1. orthorhombic CuPd2Zr(001) surface [Pmmn], 9.7 Å thick film: DFT-HSE06 work function Φ 3.76 eV
2. monoclinic Sn2CuAs3(010) surface [Cc], 12.4 Å thick film: DFT-PBEsol specific surface energy 0.65 J m⁻²
3. tetragonal In2Ir2Sr(100) surface [P4/nmm], 4.5 Å thick film: r²SCAN+rVV10 electronic DOS in a window of about ±0.2 eV centered on the Fermi energy 0.460 states/eV per atom
4. tetragonal ordered Mg0.5Zn0.5GeP2 [I-4]: SCAN+rVV10 hole effective mass mh* harmonically averaged over directions 0.258 m₀
5. K2SrZn2S4 [C2/m]: DFT-r2SCAN effective mass of electrons 0.31 m₀
6. tetragonal NiMn2Ge [P4/mmm]: r²SCAN+rVV10 electronic DOS in a window of about ±0.4 eV centered on the Fermi energy 0.638 states/eV per atom, spin polarization near the Fermi level -19.81 %, maximum local spin moment 3.703 Bohr magnetons
7. hexagonal Al2Ag3La [P6/mmm], In substituting for Al, site fraction 1/12: r²SCAN+D3(BJ) substitution energy E_sub 0.18 eV
8. trigonal InYSe3 [P3m1], isolated sheet, 1 monolayer: DFT (LDA) calculated band gap 0.27 eV
9. tetragonal Ru3Ta5 [P4/mmm], Nb substituting for Ta (site 3 of 3), site fraction 1/20: DFT-HSE06 (remark: doubtful: the cells may differ in a second way, such as a distortion that only some of them made, so their differences needn't come from the stated change) electronic DOS in a window of about ±0.4 eV centered on the Fermi energy 0.654 states/eV per atom
10. La3Ag3Zn8 [C2/m]: WC electronic DOS in a window of about ±0.4 eV centered on the Fermi energy 0.569 states/eV per atom
11. tetragonal Cu8Se(100) surface [I4/mmm], 3.9 Å thick film: DFT-HSE06 (remark: doubtful: it includes the strain energy of another functional's geometry) specific surface energy 1.38 J m⁻²
12. Zr6ZnBiSb [P-6]: WC electronic DOS in a window of about ±0.4 eV centered on the Fermi energy 0.764 states/eV per atom
13. monoclinic InAu2Sb [Pm]: DFT-r2SCAN (remark: doubtful: it includes the strain energy of another functional's geometry) mixing energy relative to AuSb and AuIn in the P21/m structure 6.895 meV per atom
14. hexagonal Ga4Co2Zr3 [P-6], Mn substituting for Co (next to 3 Ga and 6 Zr), site fraction 1/6: PET-OMat-S (machine-learned potential) substitution energy E_sub 0.74 eV
15. Rb4PbBr6 [R-3c], Se substituting for Br, 4.17% Se: DFT-r2SCAN total spin magnetic moment of the cell 1 Bohr magnetons, maximum local spin moment 0.401 Bohr magnetons
16. Mg5SSe4 [Immm], (010) surface, 10.8 Å film: vdW-DF CBM depth below vacuum 3.01 eV
17. wurtzite-stannite SnHgAg2S4, Bi substituting for Sn, site fraction 1/4: r²SCAN+D3(BJ)-ATM (remark: doubtful: it includes the strain energy of another functional's geometry) substitution energy E_sub 1.53 eV
18. tetragonal ZnSrCl4 [I41/a]: DFT-PBEsol cell volume per atom 24.5 A^3/atom
19. trigonal InB3N4(11-20) surface [P3m1], 5.5 Å thick film: HSE12s (remark: doubtful: this k-mesh is coarse for a metal) CBM depth below vacuum 3.72 eV
20. SrO, (10-11) surface slab, thickness ≈ 15 Å, S substituted for the outermost O: DFT-HSE06 ionization potential 7.10 eV
21. rhombohedral Sn2RbKS3 [R-3m]: DFT-r2SCAN cell volume per atom 35.2 A^3/atom
22. orthorhombic PtCoW [Imm2], neutral antisite W on the Co sublattice, simulation box of 27 atoms: HSEsol electronic DOS in a window of about ±0.4 eV centered on the Fermi energy 0.522 states/eV per atom
23. rhombohedral Na5H4F [R-3m], neutral Li interstitial, 40-atom supercell, referenced to the pure elements: r²SCAN+rVV10 E_form 2.55 eV
24. D019 MoCo3 [P63/mmc], Mn substituting for Mo, 1 in 6: r²SCAN+rVV10 electronic DOS in a window of about ±0.4 eV centered on the Fermi energy 0.892 states/eV per atom, spin polarization near the Fermi level -16.80 %, total spin magnetic moment of the cell 14.57 Bohr magnetons, maximum local spin moment 3.449 Bohr magnetons
25. Ir2Ti2Y, (100) surface slab, slab thickness of about 8 Å, indexed in the ordered cell, Ir atoms nearest the surface replaced with Rh: DFT-r2SCAN magnetic moment 0.25 μB/atom
26. triclinic KCN6O2(010) surface [P-1], 12.1 Å thick film: DFT-HSE06 ionization potential 7.47 eV
27. orthorhombic WNbSSe3 [Pmn21], isolated sheet, N = 2 layers: rVV10 cleavage energy 0.50 J m⁻²
28. monoclinic Ag5F6 [C2/m]: DFT-r2SCAN electronic DOS in a window of about ±0.4 eV centered on the Fermi energy 0.440 states/eV per atom
29. tetragonal Ga5Ti2 [P4/mbm], neutral antisite Ti on the Ga sublattice (site 1 of 2), Ga-rich case, periodic cell with 42 atoms: DFT-r2SCAN E_form 2.49 eV
30. monoclinic In2Te5 [C2/m]: rVV10 cell volume per atom 35.6 A^3/atom [experimental value: In2Te5 (C2/c): volume 35.19 Å³/atom (diffraction)]
31. Hf3PdCoCuAl3 [P-6]: v2-sregTM (remark: doubtful: the average over energy may be far from the value at the Fermi level itself, and can even change the other way) electronic DOS in a window of about ±0.4 eV centered on the Fermi energy 0.427 states/eV per atom
32. orthorhombic Ni2Co [Immm]: MEAM (force field) cell volume per atom 11.0 A^3/atom